Calculated properties

| crystal | space group | case | functional | remark | average volume per atom [Å^3/atom] | expt. |
|---|---|---|---|---|---|---|
| Ti2Ni7 | C2/m | - | SevenNet-l3i5 (machine-learned potential) | - | 11.8 | - |
| CaO6I2 | C2/c | - | MACE-MPA-0 (machine-learned potential) | - | 16.7 | CaO6I2 (P21/c): volume = 15.66 Å³/atom (diffraction) |
| TlSe-type In0.5Ga0.5Se | I4/mcm | input structure in space group I4/mcm | DFT-PBEsol | - | 24.5 | - |
| Heusler ZrNi2Sn | - | - | DFT-r2SCAN | - | 15.4 | volume = 15.45 Å³/atom (diffraction) |
| zinc-blende HgSe | F-43m | - | MS0 | - | 29.2 | volume = 28.07 Å³/atom (diffraction) |
| Ta5W3 | P4/mmm | - | DFT-PBEsol | - | 16.8 | - |
| Y2Fe2In | Cmmm | -1.6% (010) biaxial strain | DFT-PBEsol | - | 19.7 | - |
| CrCo2Ge | P4/mmm | +1.6% (110) biaxial strain | PET-OMat-S (machine-learned potential) | - | 12.0 | - |
| AgCo4Ni3 | P3m1 | -0.75% biaxial strain in the (0001) plane | MACE-MPA-0 (machine-learned potential) | - | 11.7 | - |
| Ta3Mo5 | Imm2 | at p = 8 GPa | DFT-HSE06 | - | 15.8 | - |
| Hf3Si3N8 | R3 | - | PET-OMat-S (machine-learned potential) | - | 11.8 | - |
| SrBi2O6 | P-31m | +3% uniaxial strain along [11-20] | DFT-PBEsol | - | 16.1 | unstrained SrBi2O6 (P-31m): volume = 15.77 Å³/atom (diffraction) |
| PrMo2Si2C | P4/mmm | - | DFT-PBEsol | - | 15.8 | volume = 16.01 Å³/atom (295 K, diffraction) |
| C5H8Se3 | C2/c | - | r2SCAN+rVV10 | - | 12.8 | - |
| PtPd2Ge4 | R-3m | - | MACE-MPA-0 (machine-learned potential) | - | 17.9 | - |
| C5H10N10O2 | P-1 | at p = 1 GPa | r2SCAN+D3(BJ)-ATM | - | 9.5 | C5H10N10O2 (P-1) at ambient pressure: volume = 10.41 Å³/atom (100 K, diffraction) |
| Cd5Mg2Te7 | R3m | - | DFT-PBEsol | - | 34.1 | - |
| Rh4Co5 | I4/mmm | - | DFT-r2SCAN | - | 12.5 | - |
| C11H15CuCl2N2O2 | P1 | at p = 4 GPa | rVV10 | doubtful: the cell isn't fully relaxed | 8.4 | - |
| SrY2Cl8 | P4/mmm | - | mBEEF | - | 27.6 | - |
| HRhS2 | Pmn2_1 | +0.8% (010) biaxial strain | HSE06+D3 | - | 15.9 | - |
| Ta5AgIn4 | P4/mmm | - | SOGGA | - | 18.4 | - |
| GeCl3 | R-3 | - | rev-vdW-DF2 | - | 30.3 | - |
| TaW3Co8 | P-4m2 | - | DFT-PBEsol | - | 11.8 | - |